Compound; Space group; System; Method; Remark; Result; measured
D0c Pt3Al; -; Pb incorporated on the Al sublattice, 1/8 substitution; LDA; -; near-Fermi-level density of states (DOS, window half-width ≈ 0.4 eV) 0.532 states/eV per atom; -
HfTi2MoN4; P-3m1; -; PBEsol; -; "near-Fermi-level density of states (DOS, window half-width ≈ 0.2 eV) 0.490 states/eV per atom; arithmetic mean of the Voigt and Reuss shear moduli 175.8 GPa; modulus of elasticity (Hill average) 439.4 GPa; elastic modulus C11 484.7 GPa; elastic modulus C12 124.9 GPa; elastic modulus C13 209.2 GPa"; -
Bi2S3; P-1; neutral S vacancy (4-fold site), 30-atom cell; HSE06; -; "theoretical max. energy gap near E_F 1.232 eV; theoretical gap between the highest occupied and lowest unoccupied levels 1.232 eV"; undoped Bi2S3 (Pnma): band gap = 1.3 eV (298 K)
Ge2Si; I4_1/amd; (101) surface plane, H-capped slab of thickness 3.9 Å; r2SCAN; -; theoretical smallest valence-to-conduction band gap at the same k-point 2.419 eV; -
tolovkite (IrSbS); -; (001) surface plane, 12.1 Å thick; HISS; -; theoretical band-gap energy 1.33 eV; -
V2Mn3Ru3; R3m; Co incorporated on the Ru sublattice (site 2 of 3), 1/12 substitution; r2SCAN; doubtful; substitution energy 0.17 eV; -
WO2Cl2; Cc; nanosheet, 2-layer stack; HSE06; -; theoretical smallest valence-to-conduction band gap at the same k-point 3.296 eV; bulk WO2Cl2 (Cc): band gap = 2.8 eV (UV-vis diffuse reflectance)
In6AsSb5; C2; neutral Sb vacancy (site 2 of 5), 36-atom cell; N12; -; theoretical gap between the highest occupied and lowest unoccupied levels 0.000 eV; -
Ca6RhPt; P-31c; neutral Pt on the Rh site, 32-atom supercell, elemental reference states; vdW-DF-cx; doubtful: it includes the strain energy of another functional's geometry; E_form -1.05 eV; -
Sc2Ni3Si; P6_3/mmc; (10-10) surface plane, 8.6 Å thick; PBEsol; -; surface formation energy 2.05 J/m2; -
SrAu2SnSe4; I222; -; PET-MAD-S 1.6 (machine-learned potential); -; E_form -0.76 eV/atom; -
LaRhGe; C2/m; (001) surface plane, 10.4 Å thick; HSE06; -; near-Fermi-level density of states (DOS, window half-width ≈ 0.2 eV) 0.401 states/eV per atom; -
Rh3Sn4; C2/m; (100) surface plane, 12.5 Å thick; r2SCAN; -; near-Fermi-level density of states (DOS, window half-width ≈ 0.2 eV) 0.446 states/eV per atom; -
Pb3SnSe4; I4/mmm; (100) surface plane, 6.1 Å thick; HISS; -; VBM depth below vacuum 4.71 eV; -
Pd7Au; Fm-3m; Ni incorporated on the Pd sublattice (next to 2 Au and 10 Pd), 1/28 substitution; MS1; -; "near-Fermi-level density of states (DOS, window half-width ≈ 0.4 eV) 1.165 states/eV per atom; spin polarization near E_F -27.15 %; maximum atom-resolved spin moment 1.366 Bohr magnetons"; -
MgCd3Se3Te; P3m1; -; PBEsol; -; E_form -0.65 eV/atom; -
Ti6NO; P-31c; (10-11) surface, 8.0 Å film; LDA; -; near-Fermi-level density of states (DOS, window half-width ≈ 0.2 eV) 1.049 states/eV per atom; -
YScAgIn; F-43m; neutral Sc-on-Y antisite, 32-atom cell; HSE06; -; near-Fermi-level density of states (DOS, window half-width ≈ 0.4 eV) 0.530 states/eV per atom; -
Zr4RhGa; I422; -; r2SCAN; -; near-Fermi-level density of states (DOS, window half-width ≈ 0.2 eV) 0.777 states/eV per atom; -
LiNbO3-type ZnSnO3; -; Nb incorporated on the Sn sublattice, doped with 25% niobium; LDA+U; doubtful: the moment doesn't fit the electron count, so bands are partly filled on this k-mesh; "total spin moment per cell 0.844 Bohr magnetons; maximum atom-resolved spin moment 0.443 Bohr magnetons"; -
HfNi6Zn; P-6m2; -; MACE-MPA-0 (machine-learned potential); -; "arithmetic mean of the Voigt and Reuss shear moduli 60.57 GPa; modulus of elasticity (Hill average) 162.1 GPa; elastic modulus C11 249.1 GPa; elastic modulus C12 140.4 GPa; elastic modulus C13 109.4 GPa; elastic modulus C33 288.1 GPa"; -
Ba2CuO3; Immm; Bi incorporated on the Cu sublattice, doped with 20% bismuth; PBEsol+DMFT; -; "largest persistent d-electron local moment in the paramagnet 0.339 Bohr magnetons; maximum short-time (τ = 0) d-shell moment 0.857 Bohr magnetons"; -
Cu2Sn3; -; (0001)-oriented slab, ≈13 Å thick, Sn → In substitution at the outermost Sn sites; MVS; doubtful; near-Fermi-level density of states (DOS, window half-width ≈ 0.2 eV) 0.379 states/eV per atom; -
BaPbHf2O6; Amm2; In incorporated on the Hf sublattice, 1/6 substitution; PBEsol; -; substitution energy 7.74 eV; -